CaLa$_2$Pd$_9$ (#123) by r2SCAN → average volume per atom 18.1 A^3/atom
Ca2Fe3B5 (C2) by r2SCAN → average volume per atom 12.1 A^3/atom
Cu$_4$ZrSe$_4$ (#121) by r2SCAN → average volume per atom 20.8 A^3/atom
Ti$_5$CoNi$_4$ (#123) by r2SCAN → average volume per atom 13.4 A^3/atom
Mg5PdSn (P4/mmm) by r2SCAN → average volume per atom 21.4 A^3/atom
C$_{12}$H$_{16}$Cl$_2$CuN$_4$O$_2$ (#2) by r2SCAN+rVV10 → average volume per atom 9.6 A^3/atom [measured: volume 10.06 Å³/atom (123 K, diffraction)]
La5Co2Cu5 (C2/m) by r2SCAN → average volume per atom 22.4 A^3/atom
SmHP$_4$O$_{12}$ (#2) by r2SCAN → average volume per atom 12.9 A^3/atom [measured: volume 12.72 Å³/atom (diffraction)]
DyCoIn5 (P4/mmm) by r2SCAN → average volume per atom 21.9 A^3/atom
CsKNi$_2$Cl$_8$ (#148) by r2SCAN+U+rVV10 → average volume per atom 29.2 A^3/atom
Tl$_2$MnHf$_2$S$_6$ (#12) by r2SCAN → average volume per atom 24.7 A^3/atom
Ti$_2$PtAuAl$_2$ (#187) by r2SCAN → average volume per atom 15.9 A^3/atom
K$_4$HBrCl$_2$ (#10) by r2SCAN+rVV10 → average volume per atom 30.3 A^3/atom
V5WCr4 (P4/mmm) by r2SCAN → average volume per atom 13.1 A^3/atom
monoclinic Na2Sr3US6 (C2/m) by r2SCAN+rVV10 → average volume per atom 25.0 A^3/atom
RaPt2S4 (P21/m) by r2SCAN → average volume per atom 23.3 A^3/atom
Lu$_2$Ge$_2$O$_7$ (#2) by r2SCAN → average volume per atom 12.2 A^3/atom [measured: Lu2Ge2O7 (P41212): volume 12.57 Å³/atom (diffraction)]
IrCu5Zn6 (Cmmm) by r2SCAN → average volume per atom 12.7 A^3/atom
Ca$_2$Ga$_2$Sn$_2$O$_9$ (#60) by r2SCAN → average volume per atom 12.7 A^3/atom
C$_{16}$H$_{15}$N$_3$O (#2) by r2SCAN+rVV10 → average volume per atom 9.3 A^3/atom
Rb$_2$NaCu$_2$Br$_6$ (#12) by r2SCAN+rVV10 → average volume per atom 31.3 A^3/atom
TlZrPS$_5$ (#2) by r2SCAN+rVV10 → average volume per atom 25.2 A^3/atom
AgCrO$_4$ (#12) by r2SCAN+rVV10 → average volume per atom 13.7 A^3/atom
LiZnVF$_6$ (#150) by r2SCAN+U → average volume per atom 10.7 A^3/atom
La$_4$NiSb (#11) by r2SCAN → average volume per atom 32.1 A^3/atom
LiRaB3S6 (Cc) by r2SCAN → average volume per atom 23.4 A^3/atom
KGeVS$_3$ (#11) by r2SCAN → average volume per atom 22.8 A^3/atom
Pt$_3$Au$_3$Te$_8$ (#166) by r2SCAN+rVV10 → average volume per atom 26.7 A^3/atom
LaPtAuIn (#216) by r2SCAN → average volume per atom 22.4 A^3/atom
SrCaMnRuO$_6$ (#4) by r2SCAN+U → average volume per atom 11.6 A^3/atom
YNi$_4$Au$_8$ (#139) by r2SCAN → average volume per atom 16.2 A^3/atom
CsRbGeBr$_4$ (#107) by r2SCAN+rVV10 → average volume per atom 36.8 A^3/atom